Computed values

Compound; Symmetry; System; observed; Theory; Remark; Result
iron diantimonide (FeSb2); Pnnm; (010) facet, 6.5 Å film; -; MACE-MPA-0 (machine-learned potential); -; surface energy 0.8 J/m^2
Na6ZnGe2; C2/m; (010) facet, 7.8 Å film; -; DFT-r2SCAN; -; E_vac − EF 3.1 eV
Sc2F3Br3; R3; atomically thin sheet, 1 layer; -; PBE+D3(BJ); doubtful; electron affinity 3.2 eV
Fe3Ge2; P-6m2; (11-20) facet, 3.9 Å film; -; DFT-PBEsol; -; surface energy 1.7 J/m^2
RhGe; Pnma; (001) surface, 9.7 Å film; -; DFT-PBE; -; "mean nearest-neighbour distance 2.468 Å; separation of the film's two opposite outermost atomic planes 8.490 Å; minimum nearest-neighbour distance 2.457 Å"
TaWMo; Fmm2; (010) facet, 6.8 Å film; -; EAM (force field); -; surface energy 2.3 J/m^2
alpha-tin(II) oxide; P4/nmm; atomically thin sheet, 3 layers; SnO (P4/nmm): electron affinity 3.8 eV (printed film about 4 nm thick, UPS); rev-vdW-DF2; -; electron affinity 3.8 eV
TiNbO4; Cm; -; -; DFT-r2SCAN; -; mean atomic volume 13 Å³/atom
Cd2Zn4Se3Te3; P3m1; -; -; DFT-PBEsol; -; "c13 32.87 GPa; c33 97.77 GPa; c44 16.94 GPa; Poisson's ratio (Voigt–Reuss–Hill average) 0.327"
barringerite (diiron phosphide); -; -; saturation moment per atom 0.9567 μB (hexagonal Fe2P type, magnetisation); DFT-PBE; -; net magnetic moment μ 1.0 Bohr magnetons per atom
β-trisilicon tetranitride; -; -; formation enthalpy -828 kJ/mol (powder, 298.15 K, fluorine combustion calorimetry); PBEsol+D3(BJ); doubtful: it includes the strain energy of another functional's geometry; heat of formation -1.4 eV/atom
NaBiO2; C2/c; (001) facet, 7.2 Å film; -; revPBE; -; surface energy 0.3 J/m^2
SiO2; C2; As substituting for O (site 3 of 5), 1 in 16; -; r2SCAN+D3(BJ); doubtful: it includes the strain energy of another functional's geometry; substitutional energy 6.1 eV
gold (Au); -; (001) slab, about 12 Å thick; -; PBE+SOC; -; near-Fermi-level density of states (DOS, window half-width ≈ 0.2 eV) 0.310 states/eV per atom
GaAlN2; P3m1; Mg substitutional on Al (site 2 of 2), 1 in 8; -; revTPSS; doubtful: the moment doesn't fit the electron count, so bands are partly filled on this k-mesh; "total magnetic moment per cell 0.680 Bohr magnetons; maximum site-projected spin moment 0.130 Bohr magnetons"
ZnSnAsP; Cc; -; -; DFT-r2SCAN; -; mean atomic volume 24 Å³/atom
Sn8Ge4PbSi3; P3m1; -; -; DFT-r2SCAN; -; mean atomic volume 29 Å³/atom
CuP2; P21/c; -; volume 16.14 Å³/atom (diffraction); PET-OMAD-S (machine-learned potential); -; mean atomic volume 16 Å³/atom
Na3Sn; I4/mmm; -; -; PET-OMAD-S (machine-learned potential); -; heat of formation -0.1 eV/atom
cuprite red copper oxide; -; (111) facet, 7.5 Å film; Cu2O (cuprite, Pn-3m): electron affinity 3.1 eV (300 K, approximate); DFT-PBE; -; electron affinity 4.3 eV
In5P3Sb2; R3m; (11-20) facet, 4.3 Å film; -; PBE0; -; calculated Eg 2.7 eV
SnPb3S2Se2; -; sheet; -; DFT-HSE06; doubtful: it includes the strain energy of another functional's geometry; alloy formation energy referenced to the corresponding Sn2SSe and Pb2SSe sheets 1.135 meV/atom
AgCu; P4/nmm; -; -; rSCAN; -; near-Fermi-level density of states (DOS, window half-width ≈ 0.4 eV) 0.270 states/eV per atom
Si2GeO6; C222; -; -; DFT-r2SCAN; doubtful: it includes the strain energy of another functional's geometry; ΔH_mix relative to SiO2 (P6222) and GeO2 (P6222) 4.257 meV/atom